compound & space group & case & functional & remark & result & expt. \\
\hline
monoclinic Cd3ZnS3Se & Pm & uniaxially strained by +2.25% along [010], zero transverse strain & PET-MAD-S 1.6 (machine-learned potential) & - & strain energy 3.259 meV atom⁻¹; uniaxial stress (tension positive) 1.872 GPa & - \\
CuAu-ordered GaAlAs2 & P-4m2 & - & PBE0 & - & calculated smallest valence-to-conduction band gap at the same k-point 2.226 eV & - \\
rhombohedral BAlNP & R3m & (0001) plane strained biaxially by +1% & GW (G₀W₀@PBE) & - & calculated smallest valence-to-conduction band gap at the same k-point 2.722 eV & - \\
rutile GeO2 & P42/mnm & +2.4% biaxial strain in the (001) plane & DFT-PBE & - & volume per atom 10.1 A^3/atom & unstrained GeO2 (P42/mnm): volume 9.22 Å³/atom (diffraction) \\
HfSnO4 & P-4m2 & - & LAK & doubtful: it includes the strain energy of another functional's geometry & ΔH_f -2.85 eV/atom & - \\
LiCuFBr & R3m & - & PET-MAD-S 1.6 (machine-learned potential) & - & shear modulus (VRH average) 7.19 GPa; Young's modulus (Voigt–Reuss–Hill average) 20.18 GPa; second-order elastic constant C11 42.65 GPa; second-order elastic constant C12 35.63 GPa; second-order elastic constant C13 22.35 GPa; second-order elastic constant C33 64.95 GPa & - \\
Sr2HfRuO6 & P4/mmm & - & SevenNet-l3i5 (machine-learned potential) & without LO-TO splitting & highest Γ-point phonon frequency 767 1/cm & - \\
hexagonal Pd2Si (palladium silicide) & P63/mmc & - & rev-vdW-DF2 & - & calculated bandgap 0.00 eV & Pd2Si (P-62m): band gap 0 eV (a metal, no gap) \\
Pb2ZrTiO6 & P4mm & -3% uniaxial strain along [110], other dimensions held & DFT-PBEsol & - & average nearest-neighbour interatomic distance 2.055 angstrom; smallest first-neighbour distance of titanium 1.778 angstrom; maximum first-shell bond length around titanium 1.778 angstrom & - \\
FeCoPdNi & Pmmm & - & DFT-PBE & - & net magnetization 1.38 μB per atom & Fe0.25Co0.25Ni0.25Pd0.25 (alloy, Fm-3m): saturation moment per atom 1.458 μB (50 K, isothermal magnetization curve) \\
cubic perovskite sodium tantalate & - & - & DFT-PBEsol & doubtful & directional harmonic mean hole mass ⟨1/m_h*⟩⁻¹ 1.581 m_0 & - \\
rhombohedral LiNbCl6 (lithium hexachloroniobate) & R-3 & under uniaxial strain of -2.4% in the [0001] direction & PET-OMat-S (machine-learned potential) & - & strain energy 1.157 meV atom⁻¹; uniaxial stress (tension positive) -0.601 GPa & - \\
alpha-Sr2CrO4 & I4/mmm & - & SevenNet-l3i5 (machine-learned potential) & - & volume per atom 13.4 A^3/atom & Sr2CrO4 (Pna21): volume 14.80 Å³/atom (diffraction) \\
CuAlCl4 & P2/m & +1.2% uniaxial strain along [100] & DFT (LDA) & doubtful: it includes the strain energy of another functional's geometry & strain energy 0.915 meV atom⁻¹ & - \\
Fe3Co4Ni2Ga3 & P-3m1 & - & DFT-PBE & - & theoretical density 8.531 g/cm3; average nearest-neighbour interatomic distance 2.460 angstrom; cell parameter a 4.061 angstrom; length of lattice vector c 9.944 angstrom; average distance from the Ga site to its first coordination shell 2.611 angstrom & - \\
orthorhombic SnGeSi2O8 & Immm & - & DFT-PBEsol & - & directional harmonic mean hole mass ⟨1/m_h*⟩⁻¹ 1.310 m_0 & - \\
cubic YTi4Cu3O12 & Im-3 & under uniaxial strain of +0.8% in the [111] direction & DFT-PBE & - & volume per atom 10.5 A^3/atom & - \\
monoclinic HfTiSe4 & Pc & - & DFT-PBE & - & ΔH_f -1.02 eV/atom & - \\
cubic aluminum fluoride & - & (001) plane strained biaxially by +2% & DFT-r2SCAN & - & theoretical density 2.906 g/cm3; average nearest-neighbour interatomic distance 1.810 angstrom; smallest first-neighbour distance of fluorine 1.787 angstrom; maximum first-shell bond length around fluorine 1.832 angstrom; strain perpendicular to the (001) plane -0.505 % & unstrained AlF3 (R-3c): density 3.07 g/cm³ (288 to 298 K) \\
zinc-blende gallium phosphide & - & - & HSE06@PBE & - & calculated bandgap 2.26 eV & band gap 2.26 eV (approximate) \\
monoclinic InGa3Se4 & Cm & (100) plane strained biaxially by -0.8% & HSE06@PBE & - & calculated smallest valence-to-conduction band gap at the same k-point 1.612 eV & - \\
orthorhombic TaW3S8 & Pmm2 & at 4 GPa & PBE+D3(BJ) & - & volume per atom 16.7 A^3/atom & - \\
cubic ruthenium ditelluride & - & (001) plane strained biaxially by +3%, remaining dimensions unchanged & DFT-PBE & - & strain energy 33.61 meV atom⁻¹; average in-plane stress (σ_xx + σ_yy)/2 (tensile > 0) 7.364 GPa & - \\
WPb2 & P6222 & - & DFT (LDA) & doubtful: it includes the strain energy of another functional's geometry & ΔH_f 1.01 eV/atom & - \\